Simulation summary

compound	symmetry	functional	remark	mean atomic volume [Å^3/atom]	lab value
As2Te3	C2/m	PET-OMat-S+D3(BJ) (machine-learned potential)	-	27.6	volume 28.45 Å³/atom (diffraction)
Ag₃CuI₄	No. 215	PET-MAD-S 1.6 (machine-learned potential)	-	33.2	-
Si₂CO₆	No. 21	DFT (PBEsol)	-	11.6	-
NiSn4	Ccce	r2SCAN meta-GGA	doubtful: this method may have relaxed the cell to another structure than the given one	23.3	-
ordered Hf₀.₅Zr₀.₅O₂	No. 88	DFT (PBEsol)	-	11.0	-
Al₅Cu₂Ni₃	No. 12	SevenNet-0 (machine-learned potential)	-	13.3	-
pyrite-type zinc diselenide	-	DFT (PBEsol)	-	20.2	-
LuTiN₂	No. 123	DFT (PBE)	-	11.5	-
ordered Cu₃In₁.₅Ga₀.₅ScO₆	No. 162	DFT (PBEsol)	-	12.9	-
ordered Cd₀.₂₅Hg₀.₇₅Te	No. 215	DFT-LDA	-	33.1	-
ordered CdS₀.₂₅Se₀.₇₅	No. 25	PET-OMat-S+D3(BJ) (machine-learned potential)	-	27.8	-
Co₂Ni₂PtCuAl₆	No. 25	DFT (PBEsol)	-	12.2	-
SnGe₂N₄	No. 122	r2SCAN meta-GGA	-	12.4	-
tetragonal perovskite SRO	No. 140	DFT (PBEsol)	-	11.9	SrRuO3 (Pnma): volume 12.08 Å³/atom (diffraction)
zirconium diarsenide (ZrAs₂)	No. 62	DFT-LDA	-	18.3	volume 18.87 Å³/atom (diffraction)
Cu3Au-type HfRh₃	-	PET-OMat-S (machine-learned potential)	-	15.3	volume 14.96 Å³/atom (diffraction)
InGaN2	R-3m	DFT (PBEsol)	-	11.0	-
AgInI₂	No. 140	DFT (PBEsol)	-	31.3	-
MgAg₃	No. 139	PET-OMAD-S (machine-learned potential)	-	16.9	MgAg3 (Pm-3m): volume 17.34 Å³/atom (diffraction)
Na2TaNbO6	R3	MACE-MPA-0+D3(BJ) (machine-learned potential)	-	12.1	-
MoSSe	P3m1	rVV10	-	19.9	-
ZrTaNb4N6	Cm	r2SCAN meta-GGA	-	11.1	-
ordered Sn₀.₅Ge₀.₅O₂	No. 14	DFT (PBEsol)	-	9.9	-
hR3-calcium disilicide	-	r2SCAN meta-GGA	-	22.4	CaSi2 (P-3m1): volume 22.25 Å³/atom (diffraction)